Simulation summary

compound, space group, theory, result, experiment
Mg2TeO5, Cmcm, HSE06, theoretical direct band gap 4.17 eV; theoretical Eg^SOC 4.17 eV, -
CaBeO2 (calcium beryllium oxide), P3121, HSE06, theoretical direct band gap 7.08 eV, -
CsIn5S8, C2/m, HSE06, theoretical direct band gap 2.46 eV; theoretical Eg^SOC 2.37 eV, -
SbSiTe3, R-3, HSE06, theoretical direct band gap 0.93 eV; theoretical Eg^SOC 0.67 eV, "band gap 0.6 eV (powder, optical absorption edge)"
SrSnS3 (strontium tin sulfide), Pnma, HSE06, theoretical direct band gap 1.93 eV, -
SiS, Cmcm, HSE06, theoretical direct band gap 0.97 eV; calculated density 1.96 g/cm^3; energy above the convex hull of competing phases 91 meV atom⁻¹, SiS (phase not stated): density 1.85 g/cm³
ordered Ta0.75Nb0.25VO5, Pm, HSE06, theoretical direct band gap 3.50 eV; theoretical Eg^SOC 3.46 eV, -
BaHfN2 (barium hafnium nitride), P4/nmm, HSE06, theoretical direct band gap 2.32 eV; theoretical Eg^SOC 2.21 eV, "smallest direct gap 2.18 eV (298 K, diffuse reflectance), band gap 2.17 eV (polycrystal, optical absorption edge)"